PBEsol run on MnFe2Pd4Ni5 (Pmm2), +2.4% biaxial (100) strain at constant perpendicular cell length finished: theoretical VBM–CBM gap = 0.00 eV
HSE06@PBE run on ilmenite sodium bismuthate (R-3), 6 GPa finished: theoretical VBM–CBM gap = 2.62 eV; vs experiment: NaBiO3 (R-3) at ambient pressure: band gap 2.6 eV
GW (G0W0 from PBE) run on zinc-blende aluminum phosphide (F-43m), -4.5% [110] uniaxial strain finished: theoretical VBM–CBM gap = 1.89 eV; vs experiment: unstrained AlP (zincblende, F-43m): band gap 2.52 eV (300 K, indirect)
PBEsol run on magnesium tin nitride (MgSnN2) (R3m), constrained to the MgGeN2 lattice finished: theoretical VBM–CBM gap = 0.22 eV; vs experiment: unstrained MgSnN2 (alloy, Fm-3m): band gap 2.3 eV
LAK run on rock-salt RbCl (Fm-3m) finished: theoretical VBM–CBM gap = 5.45 eV; vs experiment: band gap 8.5 eV
PBEsol run on InGaAl2O6 (R3), -1.2% uniaxial strain along [0001] finished: theoretical VBM–CBM gap = 3.06 eV
PBE run on Ag10Cu2Sn3Sb (Pm), +0.8% [010] uniaxial strain finished: theoretical VBM–CBM gap = 0.00 eV
PBE+D3(BJ) run on K2AgInF6 (Fm-3m) finished: theoretical VBM–CBM gap = 1.46 eV
PBE run on Pb2YTaS6 (C2/m), constrained to the Pb2BiTaS6 lattice finished: theoretical VBM–CBM gap = 0.78 eV
GW (G0W0 from PBE) run on Al3PAsSb (P3m1) finished: theoretical VBM–CBM gap = 1.10 eV
HSE06@PBE run on chalcopyrite-type LiPN2, (001) biaxial strain, ε = -0.5% finished: theoretical VBM–CBM gap = 5.10 eV
HSE06@PBE run on YGaO3 (P63/mmc) finished: theoretical VBM–CBM gap = 4.27 eV
PBE run on Mn2NiAuSb2 (R3m), -0.5% biaxial strain in the (0001) plane finished: theoretical VBM–CBM gap = 0.00 eV
PBE run on FeNiCdZn (Pmm2), -2.4% biaxial strain in the (001) plane finished: theoretical VBM–CBM gap = 0.00 eV
HSEsol run on Zn2ZrTiO6 (C2/m), -1% biaxial strain in the (001) plane finished: theoretical VBM–CBM gap = 3.81 eV
PBE+D3(BJ) run on trigonal selenium (P3_221), (0001) biaxial strain, ε = -1% finished: theoretical VBM–CBM gap = 0.36 eV; vs experiment: unstrained Se (hexagonal, P3121): band gap 1.74 eV (300 K, direct)
HSE06@PBE run on HfPtS4 (P2/m), (100) biaxial strain, ε = -0.75% finished: theoretical VBM–CBM gap = 1.39 eV
r²SCAN run on Zr2Ti2NbN5 (C2/m), -3% biaxial (001) strain at constant perpendicular cell length finished: theoretical VBM–CBM gap = 0.00 eV
HSE06@PBE run on Zn2As3I (C2/c) finished: theoretical VBM–CBM gap = 1.60 eV
rSCAN run on Sr3ZrHfTiO9 (Amm2), 12 GPa finished: theoretical VBM–CBM gap = 3.25 eV
PBE run on InB2N2As (Cm), constrained to the InB2N2P lattice finished: theoretical VBM–CBM gap = 0.52 eV
HSE06@PBE run on h-boron nitride, (0001) biaxial strain, ε = +3% finished: theoretical VBM–CBM gap = 4.56 eV; vs experiment: unstrained BN (h-BN, P63/mmc): band gap 5.97 eV (approximate)
HSE06@PBE run on KI (P63/mmc) finished: theoretical VBM–CBM gap = 4.66 eV; vs experiment: KI (Fm-3m): band gap 6.3 eV (direct)
GW (G0W0 from PBEsol) run on Al3BN4 (P-43m), +1.2% biaxial strain in the (001) plane finished: theoretical VBM–CBM gap = 4.53 eV